## Ag13Rb4 (space group #166)
r2SCAN+rVV10 results
magnetic moment per atom: 0.00 μB per atom

## ScZr2N2 (space group R-3m), neutral N vacancy
r²SCAN results
vacancy-induced Δμ_tot: -1.4 μB

## Ag7ZnMnIn7Te12Se4 (space group P1)
r2SCAN+rVV10 results
incompressibility: 47 GPa

## Al2GeO5 (space group #15)
HSEsol results
magnetic moment per atom: 0.00 μB per atom

## Ca2CuSi3SrZn2 (space group #63), (302) slab
LDA results
surface energy σ: 1.14 J m⁻²

## Ca3Ge2P8Sn6Sr (space group #166)
HSE06 results
calculated band-gap energy: 0.00 eV

## Al2BaHfOs3PtZr (space group #59)
r²SCAN results
magnetic moment per atom: 0.00 μB per atom

## Cu3NaO4 (space group #223)
r2SCAN+U results
magnetic moment per atom: 0.06 μB per atom

## CoN2Re (space group #187)
r²SCAN results
ρ: 10.57 g/cm³
E_hull (compound itself excluded from the hull): 9 meV atom⁻¹
atomization energy per atom: 5.49 eV atom⁻¹
total DOS at the Fermi energy: 0.31 per eV per atom

## CdPtSc6 (space group #210)
r²SCAN results
magnetic moment per atom: 0.00 μB per atom

## CdGe2Li4Se5Te2 (space group #9)
HSE06 results
calculated minimum direct band gap: 2.66 eV
calculated SOC-corrected band gap: 2.31 eV

## Fe2O7Tl2 (space group #227)
r²SCAN results
E_form: -1.12 eV atom⁻¹

## sodium cyanate (space group #160)
r²SCAN results
ρ: 1.94 g/cm³
atomization energy per atom: 5.12 eV atom⁻¹
lab value: density 1.937 g/cm³ (F5_1 type)

## MgSc2SnN4 (space group I4/mmm)
r²SCAN results
calculated minimum direct band gap: 1.41 eV

## C2MgN4Zn (space group #24)
r2SCAN+rVV10 results
magnetic moment per atom: 0.00 μB per atom

## MnRhSnZn (space group #119)
r²SCAN results
remark: the magnetic order is undecided
magnetic moment per atom: 1.02 μB per atom

## silicon(IV) oxide (space group #72)
r²SCAN results
E_form: -3.02 eV atom⁻¹
lab value: SiO2 (cristobalite): formation enthalpy -909.5 kJ/mol (298 K, marked uncertain)

## Sc2Ta3Ge4 (space group Pnma), (121) surface
r²SCAN results
electron work function: 4.40 eV

## BiCsTe2 (space group #194), (20-21) slab
r2SCAN+rVV10 results
surface energy σ: 0.36 J m⁻²

## lithium calcium orthophosphate (space group #82), (100) slab
r²SCAN results
surface energy σ: 0.69 J m⁻²

## wurtzite-derived cadmium germanium nitride
HSE06 results
magnetic moment per atom: 0.00 μB per atom

## Cs2S3Sr2 (space group #166)
optB86b-vdW results
ρ: 3.77 g/cm³

## iron monoselenide (space group #119)
r2SCAN+rVV10 results
incompressibility: 59 GPa
lab value: FeSe (P4/nmm): bulk modulus 31 GPa (high-resolution neutron powder diffraction)

## Pd3Re2 (space group #166)
r²SCAN results
magnetic moment per atom: 0.00 μB per atom

## Nd2O5Sr2 (space group #166)
r²SCAN results
remark: 4f levels left out
calculated band-gap energy: 4.13 eV

## Ba3O5Sn (space group #123)
HSE06 results
calculated band-gap energy: 4.08 eV

## CaBAsO5 (space group P31)
r²SCAN results
G-modulus: 57 GPa
Young's modulus: 144 GPa

## N3SrZr2 (space group #186)
r²SCAN results
remark: the magnetic order is undecided
largest atomic magnetic moment: 0.15 μB
magnetic polarization J: 0.07 T
spin polarization ratio at the Fermi energy (absolute value): 1 %

## Cs2InIrSe2Te2 (space group #166)
r²SCAN results
magnetic moment per atom: 0.00 μB per atom

## Cs2MgS3 (space group #2)
PBEsol results
magnetic moment per atom: 0.00 μB per atom

## O15Zr8 (space group #25)
r²SCAN results
G-modulus: 64 GPa
Young's modulus: 171 GPa

## Fe3Si (space group Pm-3n)
r²SCAN results
G-modulus: 103 GPa
Young's modulus: 259 GPa
lab value: Fe3Si (Fm-3m): shear modulus 88 GPa (experimental value quoted from Rausch and Kayser), Young's modulus 203.07 GPa